Q: What does PBEsol give for substitutional Pb on the Sb site (next to 2 Se and 4 Te) in SnGeSb2Se2Te3 (Cm) (dopant: Pb, 25%)?
A: The a-axis length is 13.27 angstrom, the unit-cell edge length b is 5.957 angstrom, the unit-cell edge length c is 9.342 angstrom, the average bond length at the dopant site (6 nearest neighbors) is 3.065 angstrom and the relative change in mean atomic volume is 0.734 %.

When LuS (Fm-3m) is measured, a = 5.323 Å (cubic).
Q: What does PBE give for B1 lutetium monosulfide?
A: The a-axis length is 5.379 angstrom.

Task: estimate the PBE result for Fe substituting for In (site 5 of 5) in In5As4Sb (R3m) (6.67% Fe).
Answer: a-axis length 4.401 angstrom, unit-cell edge length c 54.29 angstrom, average bond length at the dopant site (4 nearest neighbors) 2.456 angstrom and relative change in mean atomic volume -2.033 %

Measurements on Ge2N2O (Cmc21) find a = 9.312, b = 5.755, c = 5.105 Å (diffraction, on the paper's own axes).
Task: estimate the PBE result for Ge2N2O (Cmc2_1).
Answer: a-axis length 9.435 angstrom, unit-cell edge length b 5.843 angstrom, unit-cell edge length c 5.183 angstrom, mass density 4.400 g/cc, mean nearest-neighbour distance 1.805 angstrom and minimum interatomic distance 1.781 angstrom

Task: estimate the PBE result for substitutional Al on the Ga site in GaInPt (F-43m) (sublattice concentration 1/8).
Answer: a-axis length 6.264 angstrom, average bond length at the dopant site (4 nearest neighbors) 2.682 angstrom and relative change in mean atomic volume -0.229 %

Q: What does r2SCAN give for CaCd2C3N6 (C2/m)?
A: The a-axis length is 6.218 angstrom, the unit-cell edge length b is 10.76 angstrom, the unit-cell edge length c is 5.324 angstrom, the mass density is 3.896 g/cc, the mean nearest-neighbour distance is 1.523 angstrom and the β (conventional cell) is 112.8 degrees.

Task: estimate the PBEsol result for substitutional Se on the Br site (site 2 of 2) in CsBrF4 (caesium tetrafluorobromate) (C2/m) (sublattice concentration 1/4).
Answer: a-axis length 8.854 angstrom, unit-cell edge length b 12.26 angstrom, unit-cell edge length c 5.569 angstrom, average bond length at the dopant site (4 nearest neighbors) 1.908 angstrom and relative change in mean atomic volume -0.294 %

Task: estimate the PBE result for substitutional In on the Sn site (site 3 of 3) in Ge5Sn3 (P3m1) (dopant: In, 8.33%).
Answer: a-axis length 4.303 angstrom, unit-cell edge length c 14.15 angstrom, average bond length at the dopant site (4 nearest neighbors) 2.682 angstrom and relative change in mean atomic volume -0.032 %

Experimentally, CdIn2O4 (Fd-3m) has a = 9.167 Å (spinel) and a density of 6.92 g/cm³ (spinel, powder).
Q: What does PBE give for spinel CdIn2O4 (Fd-3m)?
A: The a-axis length is 9.332 angstrom, the mass density is 6.638 g/cc, the mean nearest-neighbour distance is 2.219 angstrom and the average distance from Cd to its 4 nearest neighbors is 2.234 angstrom.

Q: What does PBE give for Y substituting for Zr in ZrO2 (P42/nmc) (1 in 8)?
A: The a-axis length is 3.662 angstrom, the unit-cell edge length c is 5.270 angstrom, the average bond length at the dopant site (4 nearest neighbors) is 2.281 angstrom and the relative change in mean atomic volume is 1.954 %.

Task: estimate the PBEsol result for NbHfCP (P4/mmm).
Answer: a-axis length 3.413 angstrom, unit-cell edge length c 4.859 angstrom, mass density 9.224 g/cc, mean nearest-neighbour distance 2.413 angstrom and average distance from P to its 6 nearest neighbors 2.419 angstrom

Task: estimate the PBE result for Mg substituting for Sc in ScB3O6 (C2) (1 in 4).
Answer: a-axis length 6.179 angstrom, unit-cell edge length b 5.976 angstrom, unit-cell edge length c 6.487 angstrom, average bond length at the dopant site (6 nearest neighbors) 2.235 angstrom and relative change in mean atomic volume 0.421 %

Q: What does PBEsol give for WGeSi (C2/m)?
A: The a-axis length is 8.639 angstrom, the unit-cell edge length b is 3.258 angstrom, the unit-cell edge length c is 6.520 angstrom, the mass density is 11.12 g/cc, the mean nearest-neighbour distance is 2.635 angstrom and the β (conventional cell) is 112.1 degrees.

Task: estimate the PBE result for substitutional Cu on the Fe site in NiFeSi4 (R-3m) (sublattice concentration 1/4).
Answer: a-axis length 3.829 angstrom, unit-cell edge length c 18.78 angstrom, average bond length at the dopant site (8 nearest neighbors) 2.405 angstrom and relative change in mean atomic volume 1.271 %

Q: What does PBE give for substitutional In on the Ge site (next to 1 Co, 6 Ge and 3 Ru) in NiCoRuGe6 (P3m1) (sublattice concentration 1/24)?
A: The a-axis length is 4.023 angstrom, the unit-cell edge length c is 10.43 angstrom, the average bond length at the dopant site (10 nearest neighbors) is 2.870 angstrom and the relative change in mean atomic volume is 0.615 %.

In the lab, Sb2Te3 (R-3m) shows a = 4.25, c = 30.4 Å (tetradymite type, hexagonal axes).
Q: What does PBE+D3(BJ) give for Sb2Te3 (antimony tritelluride) (R-3m)?
A: The a-axis length is 4.265 angstrom and the unit-cell edge length c is 29.74 angstrom.

Task: estimate the PBEsol result for GaAlIn4P4As2 (P2).
Answer: a-axis length 5.794 angstrom, unit-cell edge length b 5.794 angstrom and unit-cell edge length c 9.197 angstrom

Task: estimate the PBE result for substitutional Si on the Ga site in zinc-blende gallium(III) nitride (sublattice concentration 1/16).
Answer: a-axis length 4.547 angstrom, average bond length at the dopant site (4 nearest neighbors) 1.797 angstrom and relative change in mean atomic volume -0.128 %

As measured, TiReSi (P-62m) has a = 6.787, c = 3.223 Å.
Task: estimate the PBE result for TiReSi (P-62m).
Answer: a-axis length 6.811 angstrom, unit-cell edge length c 3.243 angstrom, mass density 10.02 g/cc, mean nearest-neighbour distance 2.516 angstrom and minimum interatomic distance 2.414 angstrom

Task: estimate the rev-vdW-DF2 result for substitutional Nb on the Mo site (site 1 of 3) in Mo3WSe8 (Pmm2) (sublattice concentration 1/6).
Answer: a-axis length 3.328 angstrom, unit-cell edge length b 12.87 angstrom, unit-cell edge length c 5.765 angstrom, average bond length at the dopant site (6 nearest neighbors) 2.571 angstrom and relative change in mean atomic volume 0.247 %

Q: What does r2SCAN give for a sheet of Hf2SSe2Te?
A: The a-axis length is 3.796 angstrom, the unit-cell edge length b is 6.561 angstrom, the mean nearest-neighbour distance is 2.638 angstrom, the thickness d from the bottommost to the topmost atom is 3.358 angstrom and the average distance from Hf to its 6 nearest neighbors is 2.693 angstrom.

Task: estimate the PBEsol result for substitutional Sb on the Mg site (site 2 of 3) in ZnMg5O6 (Cmmm) (sublattice concentration 1/10).
Answer: a-axis length 4.334 angstrom, unit-cell edge length b 13.15 angstrom, unit-cell edge length c 4.303 angstrom, average bond length at the dopant site (6 nearest neighbors) 2.292 angstrom and relative change in mean atomic volume 8.695 %

Q: What does PBEsol give for AlGaNP (P3m1)?
A: The a-axis length is 3.500 angstrom and the unit-cell edge length c is 5.817 angstrom.

Task: estimate the PBE result for a sheet of SnSb2Te4.
Answer: a-axis length 4.370 angstrom and thickness d from the bottommost to the topmost atom 11.14 angstrom